- D019 SnFe3: DFT (r2SCAN) net magnetic moment 1.96 μB per atom [measured: saturation moment per atom = 1.7 μB (single crystal, 2 K, SQUID magnetometry)]
- InCuC2O6 (R-3, rhombohedral), 3 GPa: DFT (r2SCAN) calculated smallest direct gap 0.703 eV
- Ti2NbHf3C6 (C2/m, monoclinic), +1% (001) biaxial strain: PET-MAD-S 1.6 (machine-learned potential) energy relative to the unstrained cell 3.546 meV/atom, mean in-plane stress, positive in tension 4.917 GPa
- InAlAsBi (Pmm2): PET-OMat-S (machine-learned potential) shear modulus (Hill average) 20.77 GPa, Young's modulus (Hill average) 53.72 GPa, Poisson's ratio (Hill average) 0.293, longitudinal speed of sound in a polycrystal 3.545 km/s, transverse speed of sound in a polycrystal 1.917 km/s, elastic Debye temperature 202.2 K
- ZrHfSi3 (Cc, monoclinic), -3.6% (001) biaxial strain: PET-OMat-S (machine-learned potential) volume 16.1 Å³ per atom
- NiFeB2 (I-4m2, tetragonal): DFT (PBE) volume 8.0 Å³ per atom
- VTiGe4 (F222, orthorhombic), (001) biaxial strain, ε∥ = -2.4%, ε⊥ = 0: DFT (LDA) (remark: doubtful) energy relative to the unstrained cell 15.72 meV/atom
- fluorite-type CuAl2: DFT (PBEsol) volume 15.7 Å³ per atom [measured: CuAl2 (I4/mcm): volume = 14.96 Å³/atom (diffraction)]
- zinc-blende CdS: CHGNet 0.3.0 (machine-learned potential) volume 26.2 Å³ per atom [measured: volume = 24.81 Å³/atom (diffraction)]
- Sr4Fe6O13 (Fmm2): PBE+U calculated gap between filled and empty bands at the mesh's k-points, which can be wider than the band gap (0 if under 0.1 eV) 3.05 eV
- beta-Si3N4 (P63/m), -1.5% biaxial strain in the (10-10) plane: DFT (PBEsol) volume 10.3 Å³ per atom [measured: unstrained Si3N4 (P63/m): volume = 10.40 Å³/atom (295 K, diffraction)]
- L12 Tl3Y: PET-OMat-S (machine-learned potential) shear modulus (Hill average) 16.54 GPa, Young's modulus (Hill average) 44.15 GPa, elastic constant C11 61.95 GPa, elastic constant C12 35.82 GPa, elastic constant C44 19.37 GPa, Poisson's ratio (Hill average) 0.335
- TiZrHfSiO8 (I-4m2, tetragonal), +1% (110) biaxial strain: DFT (PBE) volume 11.9 Å³ per atom
- Ni5Pt (Pmmm, orthorhombic), [001] axis strained uniaxially by -1%: DFT (PBE) volume 11.8 Å³ per atom
- Al4GaInSb6 (P3m1, trigonal), -0.8% (0001) biaxial strain: DFT (PBE) volume 30.8 Å³ per atom
- ZnCdSSe (P3m1, trigonal), 2 GPa: PBE0 calculated smallest direct gap 2.448 eV [measured: Cd0.5Zn0.5S0.5Se0.5 (wurtzite, P63mc): band gap = 2.45 eV (film, 300 K, optical transmission)]